| crystal | space group | system | theory | remark | result | measured |
|---|---|---|---|---|---|---|
| PbFBr | Cmcm | - | rVV10 | - | effective mass of electrons 0.36 m0 | - |
| CdCr2Si2O8 | P-3c1 | - | DFT (r2SCAN) | - | magnetization M 0.00 μB/atom | - |
| ordered CaNbSn0.5Ge0.5 | Cmcm | -1% uniaxial deformation along [010] | DFT (PBEsol) | - | volume per atom 22.6 Å^3/atom | - |
| ordered Sr0.5Ca0.5TiO3 | Pmn2_1 | - | hybrid DFT (HSE06) | - | calculated minimum direct band gap 3.748 eV | - |
| HfSiO4 | F-43m | -1.2% uniaxial deformation along [110] | hybrid DFT (HSE06) | - | calculated energy gap 6.27 eV | unstrained HfSiO4 (amorphous): band gap 6.0 eV |
| RuBi2AlO6 | R-3 | - | BEEF-vdW | - | ΔH_f -1.53 eV per atom | - |
| IrCuO4 | Cmmm | - | vdW-DF | doubtful | volume per atom 11.3 Å^3/atom | - |
| Mo4IrRhCu2 | P4/mmm | biaxially strained by -3% in the (001) plane | DFT (r2SCAN) | - | out-of-plane strain ε_⊥ for the (001) orientation 2.967 % | - |
| ordered Sn4BiAs0.5P1.5 | Pm | - | DFT (PBEsol) | - | volume per atom 25.4 Å^3/atom | - |
| MgLuPd4In2 | R-3m | +1.5% uniaxial strain along [0001] | DFT (PBEsol) | - | density of states within about 0.2 eV of the Fermi energy 0.374 states/eV per atom; strain energy per atom 1.863 meV per atom; σ_uniaxial (tensile > 0) 2.184 GPa | - |
| ordered Rb0.5Na2.5As | Immm | biaxially strained by -1% in the (010) plane | PBE0 | - | calculated minimum direct band gap 0.898 eV | - |
| Ti10FeCo | I4/mmm | - | SevenNet-0 (machine-learned potential) | - | lowest optical phonon frequency at Γ (imaginary shown as negative) -33.45 cm-1 | - |
| ordered InP0.2As0.8 | I4/mmm | - | DFT (PBEsol) | - | density of states within about 0.2 eV of the Fermi energy 0.521 states/eV per atom | - |
| Ta2MoIr8Ni | P3m1 | - | DFT (r2SCAN) | - | ΔH_f -0.11 eV per atom | - |
| HfMoSn2S8 | C2/m | (001) plane strained biaxially by +1.6%, remaining dimensions unchanged | PBEsol+DMFT | - | largest persistent d-electron local moment in the paramagnet 1.180 μ_B; max. instantaneous d moment 2.044 μ_B | - |
| C6H10Cl4N4Pt | P-1 | - | HSE06+D3 | - | calculated minimum direct band gap 3.999 eV | - |
| Rb5CuBiP | R3m | - | DFT (PBEsol) | - | effective mass of electrons 0.17 m0 | - |
| Co3RuAg6Cu6 | Pm | +1% uniaxial deformation along [100] | hybrid DFT (HSE06) | - | density of states within about 0.4 eV of the Fermi energy 0.298 states/eV per atom; DOS spin polarization near E_F -14.59 %; max. atomic spin moment m_s 2.314 μ_B | - |
| 1T-TiTe2 | - | -0.5% uniaxial deformation along [11-20] | HSE06+D3(BJ) | - | calculated energy gap 0.00 eV | unstrained TiTe2 (P-3m1): band gap 0 eV (metallic, no gap) |
| Li4OBr2 | I4/mmm | biaxially strained by +2% in the (110) plane | DFT (r2SCAN) | doubtful: the differences between the cells may be largely numerical noise or rounding | strain energy per atom 2.310 meV per atom | - |
| SrC4O4 | I4_1/amd | - | MS0 | doubtful: it includes the strain energy of another functional's geometry | ΔH_f -1.24 eV per atom | - |
| cubic KMnCl3 | - | under an applied pressure of 4 GPa | DFT (PBEsol) | - | magnetization M 0.00 μB/atom | - |
| C2H2N2S2 | Pbca | under an applied pressure of 4.5 GPa | rVV10 | - | lowest optical phonon frequency at Γ (imaginary shown as negative) 44.69 cm-1 | - |
| C23H12F3NO6Te4 | P-1 | - | r²SCAN+D3(BJ) | doubtful | effective mass of electrons 4.28 m0 | - |